First-principles data

compound & space group & measured & theory & calculated minimum direct band gap [eV] \\
\hline
MgWO4 & P21/c & MgWO4 (P2/c): band gap 4.95 eV (77 K, excitation threshold of thermally stimulated luminescence) & PBEsol & 5.167 \\